Computed values

[GGA-PBEsol] wurtzite ZnO (space group P63mc), +1% biaxial strain in the (0001) plane: atomic volume = 11.9 A^3/atom; vs lab value: unstrained ZnO (P63mc): volume 11.90 Å³/atom (293 K, diffraction)